Calculated properties

Fe2Co3Pt7Mn2 (space group P4mm) by SevenNet-0 (machine-learned potential) => V/N 14 Å³/atom
LiScS2 (space group R-3m), under biaxial strain of -2% in the (0001) plane by PET-OMAD-S+D3(BJ) (machine-learned potential) => V/N 16 Å³/atom
Ca2EuNi6Zn9 (space group P6/mmm) by PBE+U => V/N 16 Å³/atom
MnP-type NiSi (space group Pnma) by PET-OMAD-S (machine-learned potential) => V/N 12 Å³/atom; vs experiment: volume 12.09 Å³/atom (diffraction)
In2AlN3 (space group Cmc21), under biaxial strain of +1% in the (001) plane by DFT-PBE => V/N 14 Å³/atom
Mn6ZnGaC2 (space group P4/mmm) by DFT-PBEsol => V/N 11 Å³/atom
MnNi2Si (space group Fm-3m) by DFT-PBEsol => V/N 11 Å³/atom
Ta2Nb3MoC6 (space group P3m1) by PET-OMat-S (machine-learned potential) => V/N 11 Å³/atom
Ga4TeSeS2 (space group Amm2) by DFT (r2SCAN) => V/N 24 Å³/atom
Pb4Te3Se (space group Pm-3m), +1% [110] uniaxial strain by PET-MAD-S 1.6 (machine-learned potential) => V/N 34 Å³/atom
TiNiGeSi (space group Pm), +1% [100] uniaxial strain by PET-OMat-S (machine-learned potential) => V/N 14 Å³/atom
GaAl7 (space group Cmmm), -3% [010] uniaxial strain by MACE-MPA-0 (machine-learned potential) => V/N 16 Å³/atom
LiFeP2O7 (space group P21) by PBE+U => V/N 12 Å³/atom; vs experiment: volume 11.51 Å³/atom (diffraction)
Cu2InScO4 (space group P-3m1) by DFT-PBE => V/N 14 Å³/atom
Te (space group Pm-3m), optimized from Pm-3m input geometry by DFT (LDA) => V/N 31 Å³/atom; vs experiment: Te (P3221): volume 33.77 Å³/atom (diffraction)
ScGa4Al3N8 (space group Pm), -1% uniaxial strain along [100] by DFT-PBEsol => V/N 11 Å³/atom
WMo3Se8 (space group P-6m2) by r2SCAN+D3(BJ) => V/N 20 Å³/atom
TaWSi2 (space group Pmmm), at 3 gigapascals by DFT-PBE => V/N 15 Å³/atom
NbCo (space group Pm-3m) by DFT-PBEsol => V/N 14 Å³/atom
2H-CuAlO2, under biaxial strain of -1.2% in the (0001) plane by PBEsol+D3(BJ) => V/N 10 Å³/atom; vs experiment: unstrained CuAlO2 (P63/mmc): volume 9.99 Å³/atom (diffraction)
CdHgS2 (space group Cm), -0.5% [100] uniaxial strain by AM05 => V/N 25 Å³/atom
CdNiO2 (space group R-3m) by PET-OMat-S (machine-learned potential) => V/N 11 Å³/atom
Fe2PtCo (space group Pmmm) by DFT-PBEsol => V/N 12 Å³/atom
BiPTa2O4S4 (space group Cm) by DFT-PBE => V/N 21 Å³/atom
WTi3O8 (space group Cmmm) by MACE-MPA-0 (machine-learned potential) => V/N 11 Å³/atom
CSi7 (space group Pm) by DFT-PBEsol => V/N 17 Å³/atom
Si3C (space group R3m), at 15 GPa by GFN1-xTB (tight binding) (remark: doubtful: it relaxed to a cell whose proportions differ from the given one's by over 8%) => V/N 15 Å³/atom
Pt4SiGe (space group P-6m2) by DFT-PBEsol => V/N 15 Å³/atom
BeZnS2 (space group P3m1) by PBE+D3(BJ) => V/N 17 Å³/atom
elpasolite Cs2AgBiBr6, -1.5% [111] uniaxial strain by PET-MAD-S 1.6 (machine-learned potential) => V/N 36 Å³/atom
C15 MgCu2, at 10 gigapascals by DFT-PBE => V/N 13 Å³/atom; vs experiment: MgCu2 (Fd-3m) at ambient pressure: volume 14.42 Å³/atom (diffraction)
rocksalt MgTe, starting from the P3221 structure by PET-OMat-S (machine-learned potential) => V/N 27 Å³/atom; vs experiment: MgTe (P63mc): volume 33.00 Å³/atom (diffraction)